Computed values

Q: What does r2SCAN meta-GGA give for monoclinic Ge4SSe3 (Pm, monoclinic) (remark: doubtful: it includes the strain energy of another functional's geometry)?
A: The E_form is -0.19 eV/atom.

Task: estimate the DFT (PBE) result for a nanosheet of ScTe10V (in-plane ε_xx = ε_yy = +1.6%).
Answer: average DOS within approximately ±0.2 eV of the Fermi level 0.380 states/eV per atom, spin polarisation near the Fermi level 33.82 %, largest local magnetic moment (spin contribution) 1.149 Bohr magnetons, elastic strain energy 4.209 meV per atom and average in-plane stress (tensile positive) 0.947 N/m

Q: What does r2SCAN meta-GGA give for rhombohedral CHf3N3Zr (R3m, rhombohedral) (+1% [0001] uniaxial strain, lateral dimensions fixed)?
A: The average DOS within approximately ±0.2 eV of the Fermi level is 0.281 states/eV per atom.

Task: estimate the DFT (PBE) result for cubic bismuth monotelluride (Fm-3m, cubic) (+1% biaxial strain parallel to (110)).
Answer: volume per atom 34.6 Å^3/atom
Experimentally, unstrained BiTe (Fm-3m) has a volume of 33.85 Å³/atom (diffraction).

Task: estimate the DFT (PBEsol) result for monoclinic C5SiSn6 (Cm, monoclinic).
Answer: E_form 0.88 eV/atom

Task: estimate the DFT (PBE) result for rhombohedral In3LuO6 (R3, rhombohedral).
Answer: average electron effective mass 0.23 m_0

Q: What does PET-OMat-S (machine-learned potential) give for antiferrodistortive strontium titanium oxide?
A: The lowest optical phonon frequency at Γ (imaginary shown as negative) is -134.8 cm-1.

Q: What does DFT (PBE) give for orthorhombic Co4GaGe3 (Pmc2_1, orthorhombic)?
A: The E_form is -0.20 eV/atom.

Task: estimate the DFT (PBEsol) result for monoclinic CdHg2Se3 (Cm, monoclinic).
Answer: crystallographic density D_x 7.235 g/cm³, average nearest-neighbor distance 2.645 Å, a-axis lattice constant 7.502 Å, unit-cell edge length b 12.99 Å, cell parameter along the c axis 7.498 Å and β (conventional cell) 109.5 °

Q: What does vdW-DF-cx give for tetragonal F5Li4Na (I4/mmm, tetragonal) ([001], [100] shear strain component = +2.25%)?
A: The average electron effective mass is 0.79 m_0.

Q: What does MACE-MPA-0 (machine-learned potential) give for trigonal Al2P3Sb (P3m1, trigonal) (remark: without LO-TO splitting)?
A: The top zone-centre optical mode is 412 cm-1.

Task: estimate the B3LYP result for monoclinic CK4MoO6 (C2, monoclinic).
Answer: largest local magnetic moment (spin contribution) 0.885 Bohr magnetons

Q: What does DFT (PBE) give for monoclinic CrInO8V2 (C2/m, monoclinic) (-2% biaxial strain parallel to (001))?
A: The largest local magnetic moment (spin contribution) is 2.831 Bohr magnetons.

Q: What does r2SCAN meta-GGA give for rhombohedral Ba2CaO8V2 (R-3m, rhombohedral)?
A: The magnetic moment per atom is 0.00 μB/atom.

Q: What does DFT (PBEsol) give for anatase titania (I4_1/amd, tetragonal) (uniaxial strain ε = -2% along [110])?
A: The a-axis lattice constant is 3.743 Å, the cell parameter along the c axis is 9.641 Å, the crystallographic density D_x is 3.929 g/cm³, the average nearest-neighbor distance is 1.919 Å, the distance from oxygen to the closest atom in its first coordination shell is 1.919 Å and the distance from O to its farthest first-shell neighbor is 1.988 Å.
Measurements on unstrained TiO2 (anatase, I41/amd) find a = 3.78, c = 9.51 Å (300 K) and a density of 3.84 g/cm³ (specific gravity).

Q: What does DFT (PBE) give for KLiAu2S2 (Amm2) (+1.6% biaxial strain in the (001) plane, other dimensions held)?
A: The average nearest-neighbor distance is 2.518 Å, the distance from potassium to the closest atom in its first coordination shell is 3.087 Å and the distance from K to its farthest first-shell neighbor is 3.728 Å.

Task: estimate the DFT (PBE) result for rhombohedral Co3FeMnPd3 (R-3m, rhombohedral).
Answer: magnetic moment per atom 1.55 μB/atom

Task: estimate the r2SCAN meta-GGA result for LuTaS2Se2 (Pm) (remark: doubtful: the gap is so narrow that the bands may be crossed or inverted).
Answer: computed band gap E_g 0.05 eV

Q: What does r2SCAN meta-GGA give for tetragonal C2VZr (P4/mmm, tetragonal) (-1.5% biaxial strain parallel to (001))?
A: The D(E_F) is 0.477 states/eV per atom, the average electron speed at the Fermi level is 4.107 10⁵ m/s, the elastic strain energy is 9.338 meV per atom and the ⟨σ_∥⟩ (tension positive) is -9.190 GPa.

Task: estimate the PET-OMat-S+D3(BJ) (machine-learned potential) result for rhombohedral SSbScTe2 (R3m, rhombohedral).
Answer: K_0 39 GPa

Q: What does r2SCAN meta-GGA give for monoclinic K2NbO6Ta (C2, monoclinic) (remark: doubtful)?
A: The average electron effective mass is 2.30 m_0.

Task: estimate the PET-MAD-S 1.6 (machine-learned potential) result for greenockite (cadmium(II) sulfide) (at 3 gigapascals).
Answer: volume per atom 24.2 Å^3/atom
Measurements on CdS (P63mc) at ambient pressure find a volume of 25.12 Å³/atom (diffraction).

Task: estimate the PBE+D3(BJ) result for trigonal PtS2Se2Sn (P-3m1, trigonal).
Answer: a-axis lattice constant 3.727 Å, cell parameter along the c axis 10.63 Å, crystallographic density D_x 6.957 g/cm³ and average nearest-neighbor distance 2.559 Å

Q: What does DFT (PBE) give for rhombohedral AlGaO6Sc2 (R3, rhombohedral)?
A: The average electron effective mass is 0.61 m_0.